DFT results

When KZnCrF6 (space group #74) is calculated with PBE+U, the cell parameter a is 7.248 Å, the lattice parameter b is 7.434 Å and the lattice parameter c is 10.57 Å.
When Ge2SiC (space group #187) is calculated with LDA, the volume is 20 A^3/atom.
When BaZr0.5Ti0.5O3 (alloy, Pm-3m) at ambient pressure is measured, the band gap is 3.3 eV (diffuse reflectance). When ordered BaZr0.5Ti0.5O3 (space group #225) (under 10 GPa pressure) is calculated with GW (G0W0@PBE), the calculated energy band gap is 3.9 eV.
When VNiSi (space group #216) is calculated with PBEsol, the cell parameter a is 5.420 Å, the calculated density is 5.744 g/cm^3, the ⟨d_NN⟩ is 2.347 Å, the shortest Si–neighbor distance in the first coordination shell is 2.347 Å and the d_max from Si to its first coordination shell is 2.347 Å.
When RhCo2Ni (space group Pmm2) is calculated with PET-OMat-S (machine-learned potential) (remark: without LO-TO splitting), the highest Γ-point phonon frequency is 273 cm-1.
When KNbO3 (space group #38) (Amm2 starting geometry) is calculated with PBEsol (remark: doubtful), the ⟨d_NN⟩ is 2.060 Å and the d_min(Nb–any atom) is 1.865 Å.
We ran PBE on ordered TaAs0.5P0.5 (space group #44) and found that its d_max from P to its first coordination shell is 2.567 Å.
We ran PBE on Ti2Cr3Si (space group #194) and found that its cell parameter a is 4.792 Å and its lattice parameter c is 8.074 Å.
We ran LDA on Zn2SeTe (space group P3m1) and found that its lowest ω_opt(Γ) (< 0 if imaginary) is 43.73 cm-1.
We ran PET-OMat-S (machine-learned potential) on Hf2NbNiSi4 (space group Pm) and found that its Voigt–Reuss–Hill shear modulus is 53.33 GPa, its E_VRH is 140.2 GPa, its Voigt-Reuss-Hill Poisson ratio ν_VRH is 0.315, its polycrystalline P-wave velocity is 4.946 km s⁻¹, its polycrystalline shear wave velocity is 2.572 km s⁻¹ and its Debye temperature (elastic) is 340.1 K.
We ran HSE06 on a two-dimensional (2D) nanosheet of GeBi2Te4 and found that its E_vac − E_VBM is 5.4 eV.
When NaMgAs (space group #129) ((001) biaxial strain, ε_∥ = -2.25%, ε_⊥ = 0) is calculated with WC, the strain energy per atom is 6.628 meV per atom and the mean in-plane stress σ_∥ (positive = tensile) is -2.156 GPa.
We ran PET-MAD-S 1.6 (machine-learned potential) on In4SbAlN6 (space group #156) and found that its lowest ω_opt(Γ) (< 0 if imaginary) is -38.57 cm-1.
We ran CHGNet 0.3.0 (machine-learned potential) on BaSrZnO3 (space group #44) and found that its lowest ω_opt(Γ) (< 0 if imaginary) is -35.20 cm-1.
When AlCu (space group R-3m) (-0.5% biaxial strain in the (10-10) plane) is calculated with PBE, the mean density of states in a window of roughly ±0.2 eV centred on E_F is 0.316 states/eV per atom, the strain energy per atom is 0.284 meV per atom and the mean in-plane stress σ_∥ (positive = tensile) is -0.729 GPa.
We ran GLLB-SC on CuPt-ordered Ga0.5Al0.5As (space group #160) and found that its calculated minimum direct band gap is 1.554 eV.
We ran PBE on WN (space group #186) (remark: without LO-TO splitting) and found that its highest Γ-point phonon frequency is 712 cm-1.
When Si2GeSn (space group R3m) (+2.4% uniaxial strain along [1-100], other dimensions held) is calculated with r2SCAN, the calculated energy band gap is 0.0 eV.
Experiment gives SiC (cubic, beta, F-43m) a formation enthalpy of -0.338 eV/atom (298.15 K). We ran PBE+D3(BJ) on SiC (space group #194) and found that its ΔH_f is 0.3 eV atom⁻¹.
When Sb4As3I3 (space group #8) (+4.5% [001] uniaxial strain, lateral dimensions fixed) is calculated with PBE+D3(BJ), the ⟨d_NN⟩ is 2.870 Å, the shortest I–neighbor distance in the first coordination shell is 3.086 Å and the d_max from I to its first coordination shell is 3.819 Å.
When ordered MgCdSi0.5Ge0.5O4 (space group #44) is calculated with PBEsol, the hole eff. mass (directional harmonic avg.) is 1.047 m₀.
We ran MEAM (force field) on hcp Rh (space group #194) (under uniaxial strain of +0.8% in the [11-20] direction) and found that its strain energy per atom is 1.127 meV per atom and its stress along the uniaxial loading direction (positive for tension) is 3.253 GPa.
When HfZrTiSe6 (space group #146) is calculated with PBE+D3(BJ) (remark: doubtful), the mean density of states in a window of roughly ±0.2 eV centred on E_F is 0.154 states/eV per atom.
When TiMoS4 (space group #187) is calculated with rSCAN (remark: doubtful), the mean density of states in a window of roughly ±0.2 eV centred on E_F is 0.154 states/eV per atom.
We ran PBEsol on Zn3InAlO6 (space group R3m) (-1% uniaxial strain along [0001]) and found that its strain energy per atom is 0.728 meV per atom and its stress along the uniaxial loading direction (positive for tension) is -1.990 GPa.
Experimentally, unstrained AgAlS2 (P3m1) has a volume of 18.14 Å³/atom (diffraction). When AgAlS2 (space group #156) (under uniaxial strain of -1% in the [1-100] direction) is calculated with PBE+D3(BJ), the volume is 18 A^3/atom.
In experiments on HoNiSb (F-43m), the volume is 20.74 Å³/atom (diffraction). When half-Heusler HoNiSb is calculated with r2SCAN, the volume is 21 A^3/atom.
We ran MACE-MPA-0 (machine-learned potential) on ordered Ga0.5Al0.5Sb (space group #46) and found that its compression modulus is 52 GPa.
When NiTa2 (space group Fm-3m) (-0.8% uniaxial strain along [001]) is calculated with PBEsol, the mean density of states in a window of roughly ±0.2 eV centred on E_F is 1.210 states/eV per atom, the strain energy per atom is 0.491 meV per atom and the stress along the uniaxial loading direction (positive for tension) is -1.243 GPa.
When NiZn2Te3 (space group #44) is calculated with MACE-MPA-0 (machine-learned potential), the compression modulus is 47 GPa.
We ran PBEsol on cubic HfO2 and found that its conduction-band effective mass is 0.80 m₀.
When LT-TiPtGe ((001) biaxial strain, ε_∥ = +1.6%, ε_⊥ = 0) is calculated with GLLB-SC, the calculated energy band gap is 1.4 eV.